First-principles data

scheelite strontium tungsten oxide, (001)-plane biaxial strain: -4.5% | r2SCAN | me*: 4.22 m_0
Pt6Ge2Si (P-6) | PET-OMat-S (machine-learned potential) | bulk modulus K: 179 GPa
CuCoAl2 (Fm-3m), on the lattice of IrCoAl2 | PBEsol | mean density of states in a window of roughly ±0.2 eV centred on EF: 0.544 states/eV per atom | Fermi velocity averaged over the Fermi surface: 5.297 10⁵ m/s | largest local magnetic moment (spin contribution): 0.000 μB
Si2CGe (P-6m2) | rev-vdW-DF2 | V/N: 20.5 Å³/atom
boron monoarsenide (BAs) (F-43m), lattice parameters set to BP values | WC | hole eff. mass (directional harmonic avg.): 0.231 m_0
CuCdS2 (R3m) | PBEsol | V/N: 20.5 Å³/atom
Ni2RuSi6 (P-3m1), lattice parameters set to RuMo2Si6 values | rSCAN | mean density of states in a window of roughly ±0.2 eV centred on EF: 0.566 states/eV per atom
ZnCdS2 (P3m1) | PBE+D3+U | me*: 0.16 m_0
Ir3Rh (C2/m) | PBEsol | mean density of states in a window of roughly ±0.2 eV centred on EF: 0.972 states/eV per atom
SnSrI2 (P-3m1) | SevenNet-l3i5 (machine-learned potential) | Hill-averaged shear modulus GH: 6.04 GPa | Young's modulus E in the Hill approximation: 16.36 GPa | C11: 27.25 GPa | C12: 13.47 GPa | C13: 12.41 GPa | C33: 38.89 GPa
Ni2In-type Rb2S (P63/mmc) | PBE+D3 | V/N: 33.3 Å³/atom; vs expt.: Rb2S (Fm-3m): volume = 37.31 Å³/atom (diffraction)
FeMgTe2 (P-4m2) | MACE-MPA-0 (machine-learned potential) (remark: not the ground state) | V/N: 31.4 Å³/atom